| Crystal | Symmetry | Functional | Average volume per atom [Å³/atom] | experiment |
|---|---|---|---|---|
| rhombohedral Al8C3N4 | R3m, no. 160 | r2SCAN meta-GGA | 10.9 | volume = 10.93 Å³/atom (diffraction) |
| monoclinic Cu15O8 | C2/m, no. 12 | r2SCAN+U+rVV10 | 12.9 | - |